Simulation summary

Formula, Symmetry, Case, expt., Functional, Volume [Å³/atom]
Si3As3N, "P63/m, hexagonal", "(0001) biaxial strain, ε = +1.5%", -, DFT (PBEsol), 20.5
Se, P3121, -, volume 27.10 Å³/atom (diffraction), DFT-LDA, 22.9